Simulation summary

HgZnS2O8 in #6 was studied in hybrid DFT (HSE06), where its computed band gap equals 4.07 eV.
Within DFT (PBEsol), the (100) surface of orthorhombic ZnGeN2 in Pna21 (8.2 Å film) is found to have a computed band gap of 1.19 eV. Experiment gives bulk ZnGeN2 (orthorhombic, Pna21) a band gap of 3.3 eV.
A (001)-oriented surface of reidite (zirconium(IV) silicate) (10.5 Å thick) was studied in HSE06@PBE, where its computed band gap equals 6.23 eV. As measured, bulk ZrSiO4 (I41/amd) has a band gap of 7.1 eV (estimate from synchrotron-excited luminescence spectra).
Within hybrid DFT (HSE06), a (110) thin film of SrTe (strontium monotelluride) (thickness ≈ 9 Å) is found to have a computed band gap of 2.47 eV.